DFT results

Sr$_2$ZrSnO$_6$ (I4/m, tetragonal) was studied in DFT-PBEsol, where its a-axis lattice constant equals 5.710 Å, its c equals 8.240 Å, its density equals 5.949 g cm⁻³, its ⟨d$_{NN}$⟩ equals 2.165 Å, its shortest bond length from Sr to its first coordination sphere equals 2.600 Å and its largest Sr–ligand distance in the first coordination shell equals 2.855 Å. Ga$_3$Al$_2$InSb$_6$ (Cm, monoclinic) (-1.6% uniaxial strain along [100]) was studied in DFT-PBEsol, where its largest In–ligand distance in the first coordination shell equals 3.409 Å. A 2D form of ordered ZrNCl$_{0.5}$Br$_{0.5}$ was studied in PET-OMat-S (machine-learned potential), where its in-plane ⟨Y$_{2D}$⟩ equals 121.5 N/m. A 2D form of In$_2$GaSe$_3$ (+0.5% uniaxial strain along a shortest lattice vector) was studied in MACE-MPA-0 (machine-learned potential), where its E(ε) − E(0) equals 0.137 meV per atom and its σ$_{2D}$ (uniaxial, tensile positive) equals 0.253 N/m. ferroelectric LiNbO$_3$ (R3c, rhombohedral) (-1.6% uniaxial strain along [0001]) was studied in HSE06@PBE, where its theoretical E$_g$ (direct) equals 5.510 eV. Measurements on unstrained LiNbO3 (R3c) find a smallest direct gap of 4.12 eV (optical absorption). MnGeO$_3$ (R3c, rhombohedral) (at 10 GPa) was studied in DFT-PBEsol (remark: not the ground state), where its net magnetization equals 1.00 μB per atom. epsilon-TaN (P$\bar{6}$2m, hexagonal) was studied in LDA (VWN), where its electronic density of states near the Fermi level (within about 0.2 eV) equals 0.098 states/eV per atom. Within DFT-PBE, InFeCrO$_4$ (R3m, rhombohedral) is found to have a density of 5.557 g cm⁻³, a ⟨d$_{NN}$⟩ of 2.011 Å, an a-axis lattice constant of 3.383 Å, a c of 25.93 Å and a ⟨d$_{NN}$⟩ (In site, 6-fold coordination) of 2.233 Å.